Calculated properties

r2SCAN+D3(BJ) predicts that ordered TaSnS3.5Se0.5 (P3m1, #156) (under 2 GPa) has an average volume per atom of 20.5 A^3/atom.
SevenNet-l3i5 (machine-learned potential) gives MnFe6Co (P4/mmm, #123) (uniaxial strain ε = -1.5% along [001]) an average volume per atom of 11.4 A^3/atom.
DFT (r2SCAN) predicts that L12 CrPd3 has an average volume per atom of 14.8 A^3/atom.
hybrid DFT (HSE06) predicts that AgAuNiSn (P3m1) has an average volume per atom of 17.7 A^3/atom.
DFT (r2SCAN) gives B27-titanium monoboride an average volume per atom of 10.6 A^3/atom. As measured, it has a volume of 10.67 Å³/atom (diffraction).
DFT (LDA) predicts that ordered Mg0.5Hg0.5Te (Amm2, #38) has an average volume per atom of 33.3 A^3/atom.
DFT (LDA) predicts that MnPd2Ga (Fm-3m, #225) has an average volume per atom of 13.7 A^3/atom.
DFT (PBEsol) predicts that YTeF (P63/mmc, #194) (uniaxial strain ε = +3.6% along [11-20]) has an average volume per atom of 24.2 A^3/atom.
hybrid DFT (HSE06) predicts that TaW5Nb (Fmm2) has an average volume per atom of 16.3 A^3/atom.
MS0 predicts that iron digermanide (P4/mmm, #123) (alternating spin-up and spin-down (110) planes) has an average volume per atom of 14.3 A^3/atom.
hybrid DFT (HSE06) gives SrSnZr2O6 (R3, #146) (under 4 GPa) an average volume per atom of 14.2 A^3/atom.
mBEEF gives Ti3InN (Pm-3m) (+2.4% biaxial strain in the (111) plane) an average volume per atom of 14.7 A^3/atom.